hexagonal tungsten trioxide (P6/mmm), shear strain of +2.25% between the [1-100] and [0001] directions / DFT (PBEsol) / calculated minimum direct energy gap 1.339 eV [expt.: unstrained WO3 (P21/c): smallest direct gap = 3.5 eV (direct optical gap, photoelectrochemical)]
Mn3NbZn8 (P3m1) / r2SCAN meta-GGA / mass per unit volume 7.406 g cm⁻³ / nearest-neighbor distance averaged over all atoms 2.586 Å / a 4.985 Å / c-axis length 8.134 Å / mean distance d_avg of the 16 nearest atoms from the Mn site 2.957 Å
BaTaO3 (Pm-3m) / DFT (PBEsol) / electronic density of states near the Fermi level (within about 0.2 eV) 0.229 states/eV per atom / VRH shear modulus G 100.2 GPa / VRH-averaged elastic modulus E 257.1 GPa / C11 391.1 GPa / C12 100.0 GPa / C44 77.78 GPa
AuZnGa2 (Cmcm) / PET-OMat-S (machine-learned potential) / formation energy from the elements -0.13 eV per atom
Pt2NiAgAl8 (P2/m) / HSE06 hybrid DFT / calculated energy band gap 0.00 eV
Sr2NiO4 (I4/mmm), moments aligned ferromagnetically / DFT-LDA / electronic density of states near the Fermi level (within about 0.4 eV) 0.990 states/eV per atom / spin polarization near EF -17.49 % / largest local magnetic moment (spin contribution) 0.219 Bohr magnetons
Pt2NiAgCo8 (P2/m) / r2SCAN meta-GGA / electronic density of states near the Fermi level (within about 0.4 eV) 0.793 states/eV per atom / spin polarization near EF -67.71 % / largest local magnetic moment (spin contribution) 2.043 Bohr magnetons
GaAl3BP5 (R3m), (10-10)-plane biaxial strain: +0.5% / DFT (PBEsol) / reciprocal of the direction-averaged inverse hole effective mass 0.304 m0 / ΔE vs. the undeformed cell 0.543 meV atom⁻¹ / average in-plane stress (tensile positive) 0.958 GPa
CI3F3Si (C2/m) / SevenNet-l3i5+D3(BJ) (machine-learned potential) (remark: doubtful: it relaxed to a cell whose proportions differ from the given one's by over 8%) / formation energy from the elements -1.14 eV per atom
SiAs (Pnnm), at 8 GPa / HSEsol / electronic density of states near the Fermi level (within about 0.2 eV) 0.118 states/eV per atom
YVO3 (Pm-3m) / DFT (PBEsol) / formation energy from the elements -2.82 eV per atom
TaRuCoAl9 (R3) / PET-OMat-S (machine-learned potential) / C44 78.39 GPa / Voigt-Reuss-Hill Poisson ratio ν_VRH 0.294 / polycrystalline P-wave velocity 6.010 km/s / transverse sound velocity vt of the polycrystalline aggregate 3.247 km/s / θD^el 436.2 K
Ba2LaTaO6 (C2/m) / r2SCAN meta-GGA / formation energy from the elements -3.43 eV per atom
Ba3FeSn2O9 (P-3m1), at p = 10 GPa / sX-LDA / largest local magnetic moment (spin contribution) 4.403 Bohr magnetons
Y4Si3 (I-43d), at 1.5 GPa / PET-OMat-S (machine-learned potential) / atomic volume 23.6 Å³/atom
Sr2Ir (I4/mcm) / DFT-LDA (remark: without LO-TO splitting) / highest phonon wavenumber at q = 0 (without LO–TO splitting) 146 cm^-1
UBi2O6 (P-3m1) / r2SCAN meta-GGA / calculated energy band gap 1.88 eV
ordered Si0.4Ge0.6 (R3m) / r2SCAN meta-GGA / atomic volume 21.6 Å³/atom
CdI2-type SiS2 (P-3m1), +6.75% shear strain between [0001] and [11-20] / rev-vdW-DF2 / calculated energy band gap 1.26 eV
FeCo3Ni12 (P4/mmm) / MACE-MPA-0 (machine-learned potential) / lowest optical-branch frequency at the BZ center (negative for an imaginary mode) 87.85 cm^-1
Sr2NdRuO6 (Fm-3m) / SOGGA11 (remark: doubtful) / net magnetization 0.04 μ_B/atom
NaSb (P21/c) / r2SCAN meta-GGA / mass per unit volume 4.042 g cm⁻³ / nearest-neighbor distance averaged over all atoms 3.046 Å / a 6.772 Å / b-axis lattice constant 6.339 Å / c-axis length 12.45 Å / lattice parameter β (conventional cell) 117.1 degrees [expt.: density = 4.03 g/cm³ (monoclinic, calculated from crystal structure), a = 6.8, b = 6.34, c = 12.48 Å (experimental cell quoted from Crystal Structures 1, on the paper's own axes)]
MnBi2AlO6 (R3) / PBEsol+DMFT / calculated energy band gap 0.98 eV
CaBi2O6 (P-31m) / r2SCAN meta-GGA / formation energy from the elements -1.50 eV per atom